Computed values

- orthorhombic HfGeSi2O8 (Cmm2): GW (G₀W₀@r2SCAN) calculated largest energy gap near the Fermi level 5.269 eV, calculated E_LUMO − E_HOMO 5.269 eV
- 4Hb-TaS2 (P63/mmc), sheet, 3 layers: HISS+SOC WF 5.20 eV; vs expt.: TaS2 (P-3m1): work function = 5.2 eV
- trigonal tellurium (Te) (P3_121), (0001) face, film thickness 6.0 Å: PBEsol electron affinity χ 4.90 eV; vs expt.: Te (P3121): electron affinity = 4.44 eV (298 K)
- Sr2Ni (P-1): r2SCAN electronic density of states near the Fermi level (within about 0.4 eV) 0.904 states/eV per atom